Computed values

Crystal, Space group, Case, experiment, Method, Remark, Result
BiSbSeTe2, "Pm, #6", "I_Te center (next to 1 Bi, 2 Sb and 3 Te), 25% I substitution", -, r²SCAN+D3(BJ), -, computed largest gap near E_F 0.415 eV; computed energy separation between the highest filled and lowest empty states 0.000 eV
KOSY, "Pmm2, #25", "Va_K× center, cell size N_atoms = 32", -, vdW-DF-cx, -, computed largest gap near E_F 1.415 eV; computed energy separation between the highest filled and lowest empty states 0.325 eV
cadmium chloride, "C2/m, #12", "Zn_Cd center, 1-in-12 replacement", "undoped CdCl2 (R-3m): band gap 6.4 eV (single crystal, near-normal-incidence reflectance)", HSE06@PBE, -, computed largest gap near E_F 4.789 eV; computed energy separation between the highest filled and lowest empty states 4.789 eV
MgGe2Br6, P-3m1, "neutral Mg-on-Ge antisite, 36-atom cell", -, LDA, -, computed largest gap near E_F 2.360 eV; computed energy separation between the highest filled and lowest empty states 2.360 eV
Sc3AlIn2N6, P31m, "neutral Al-on-In antisite, 36-atom cell", -, RPBE, -, computed largest gap near E_F 1.783 eV; computed energy separation between the highest filled and lowest empty states 1.783 eV
indium arsenide, "P3m1, #156", "As_In× center, cell size N_atoms = 36", undoped InAs (F-43m): band gap 0.35 eV (bulk), HSE, doubtful, computed largest gap near E_F 0.547 eV; computed energy separation between the highest filled and lowest empty states 0.547 eV
tetragonal lead titanate, -, -, -, r²SCAN, -, computed largest gap near E_F 2.047 eV; computed energy separation between the highest filled and lowest empty states 2.047 eV
ilmenite-type MnNiO3, -, "Mg_Mn center, 25% Mg substitution", "MnNiO3 (rhombohedral, R-3): band gap 2.2 eV (nanostructure, UV-visible absorption)", HSE, not the ground state, computed largest gap near E_F 1.143 eV; computed energy separation between the highest filled and lowest empty states 0.412 eV; total magnetic moment per cell 15 μB; largest single-site spin moment (m_max) 3.183 μB
Al3LuO6, "R3, #146", "In_Lu center, 1-in-4 replacement", -, HSE06@PBE, -, computed largest gap near E_F 6.418 eV; computed energy separation between the highest filled and lowest empty states 6.418 eV
CdI2-type hafnium disulfide, -, -, band gap 1.96 eV, HSE06@PBE, -, computed largest gap near E_F 1.957 eV; computed energy separation between the highest filled and lowest empty states 1.957 eV
smithsonite (ZnCO3), R-3c, -, -, LAK, -, computed largest gap near E_F 4.519 eV; computed energy separation between the highest filled and lowest empty states 4.519 eV
InGaB2N4, I-4, "neutral B vacancy (site 2 of 2), 32-atom cell", -, HSE06@PBE, -, computed largest gap near E_F 1.476 eV; computed energy separation between the highest filled and lowest empty states 1.254 eV; total magnetic moment per cell 3 μB; largest single-site spin moment (m_max) 0.226 μB
AlGa2N3, "P3m1, #156", "Va_Ga× center (site 3 of 4), cell size N_atoms = 36", "AlGa2N3 (alloy, P63mc): band gap 4.09 eV (film, photoluminescence peak)", GGA-PBE, "doubtful: the moment doesn't fit the electron count, so bands are partly filled on this k-mesh", computed largest gap near E_F 1.557 eV; computed energy separation between the highest filled and lowest empty states 0.000 eV
Ag3BiIn2O6, "C2/m, #12", "Va_Ag× center (site 2 of 2), cell size N_atoms = 36", -, GGA-PBEsol, -, computed largest gap near E_F 1.801 eV; computed energy separation between the highest filled and lowest empty states 0.000 eV
ordered Mg0.8Cd0.2S, "Cm, #8", "Va_S× center (site 3 of 5), cell size N_atoms = 30", -, LDA, -, computed largest gap near E_F 1.279 eV; computed energy separation between the highest filled and lowest empty states 1.279 eV
BaCd2P2, "P-3m1, #164", -, "band gap 1.46 eV (powder, photoluminescence)", GGA-PBEsol, -, computed largest gap near E_F 0.532 eV; computed energy separation between the highest filled and lowest empty states 0.532 eV